1. CCrNTi [R3m], -3% (0001) biaxial strain: r²SCAN (remark: doubtful) highest spin moment of any atom 2.301 Bohr magnetons
2. CuMnTe2 (copper manganese telluride) [R-3m]: GGA-PBE enthalpy of formation -0.04 eV atom⁻¹
3. Mo2S7SeW2 [Cm], -2.4% (100) biaxial strain: PBE+D3(BJ) (remark: doubtful) electron effective mass m* 0.46 m_e
4. Heusler Rh2CuSn [Fm-3m], +1.2% biaxial strain in the (001) plane: MACE-MPA-0 (machine-learned potential) mean atomic volume 15.2 Å^3/atom; vs lab value: unstrained Rh2CuSn (Fm-3m): volume 14.51 Å³/atom (diffraction)
5. TaNbIn2Se4 (tantalum niobium indium selenide) [P-6m2], at p = 3 GPa: MACE-MPA-0 (machine-learned potential) mean atomic volume 23.1 Å^3/atom
6. ordered Ta0.5Nb0.5N [P4/mmm]: GGA-PBEsol avg. Fermi velocity vF 8.398 10⁵ m/s
7. PbF2 (lead fluoride) [P2_12_12_1], constrained to the SnF2 lattice: GGA-PBE (remark: doubtful) directionally averaged hole effective mass (harmonic mean) 2.441 m_e
8. GaGe [I-4m2]: SevenNet-0 (machine-learned potential) enthalpy of formation 0.11 eV atom⁻¹
9. Cr2GaAs [P21]: LDA (remark: doubtful: it includes the strain energy of another functional's geometry) enthalpy of formation -0.04 eV atom⁻¹
10. ordered Mg0.4Zn0.6O [R-3m], at p = 3 GPa: LDA directionally averaged hole effective mass (harmonic mean) 1.199 m_e
11. BrGa2Sb [R-3m]: PET-MAD-S 1.6 (machine-learned potential) (remark: without LO-TO splitting) highest-frequency Γ mode without LO–TO splitting 148 cm⁻¹
12. 1T-Se2Sn [P-3m1], -0.5% (0001) biaxial strain: MACE-MPA-0+D3(BJ) (machine-learned potential) lowest optical phonon frequency at Γ (imaginary shown as negative) 117.3 cm⁻¹
13. ordered Sc0.75In0.25N [P2_1/m], uniaxially strained by +1.5% along [100], zero transverse strain: GGA-PBE electron effective mass m* 0.45 m_e
14. Pb2SnNb3O9 [P-3m1]: r²SCAN lattice constant a 5.746 Å, cell parameter along the c axis 6.987 Å, density 7.943 g cm⁻³, mean NN distance 2.191 Å, distance from tin to the closest atom in its first coordination shell 2.858 Å, maximum distance from Sn to its first-shell neighbors 2.873 Å
15. CrFeO3 (chromium iron oxide) [R3c]: PBEsol+U computed min. direct gap 2.138 eV; vs lab value: CrFeO3 (alloy, R-3c): band gap 1.67 eV (diffuse reflectance at room temperature)
16. intermetallic Ca2CoAg [P4/mmm], -1% (001) biaxial strain: GGA-PBEsol lattice constant a 3.407 Å, cell parameter along the c axis 7.298 Å, density 4.842 g cm⁻³, mean NN distance 2.968 Å, distance from silver to the closest atom in its first coordination shell 3.140 Å, maximum distance from Ag to its first-shell neighbors 3.649 Å